First-principles data

- As2 O6 Pb1 in P-31m, #162, neutral missing oxygen atom, O-rich: r2SCAN formation energy E_f 3.92 eV
- Ge1 Na2 O3 in Cmc2_1, #36: r2SCAN energy of the self-trapped hole level above the valence band maximum 1.98 eV, self-trapping energy E_ST of a hole 0.80 eV
- Cd2 I3 Te1 in P2_1/c, #14: r2SCAN+D4 ρ 5.22 g cm⁻³, energy above the convex hull of competing phases 28 meV per atom
- CuAu-I InAlAs2, (110) facet: r2SCAN+rVV10 surface energy 1.06 J m-2
- Mg2HgS3 in Fdd2: G0W0 with the Wannier-Mott model (from r2SCAN) (remark: with the binding by the Wannier-Mott model) calculated G0W0+BSE optical gap 3.19 eV, G0W0-BSE energy of the first direct exciton 3.19 eV
- Ba1 Ca1 O2 in Pnma, #62: r2SCAN net magnetization 0.00 μB per atom
- D019 Fe3Sn: r2SCAN net magnetization 2.00 μB per atom [experimental value: saturation moment per atom 1.7 μB (single crystal, 2 K, SQUID magnetometry)]
- MgCd2ZnSe4 in I-42m: r2SCAN+rVV10 volume per atom 26.2 A^3/atom
- Li2 Nb4 O11 in C2/c, #15: r2SCAN ρ 4.54 g cm⁻³, energy above the convex hull of competing phases 47 meV per atom, atomisation energy per atom 6.33 eV atom⁻¹
- C1 Sn3 Zr5 in P6_3/mcm, #193, (10-10) facet: RPA, on RPBE's structures CO adsorption energy (RPA) -1.49 eV
- Zr2BS in P63/mmc: r2SCAN+rVV10 net magnetization 0.00 μB per atom
- hexagonal delafossite CuScO2: DD-RSH-CAM with spin-orbit coupling calculated difference between the lowest direct and fundamental band gaps (E_dir − E_g) in DD-RSH-CAM 0.13 eV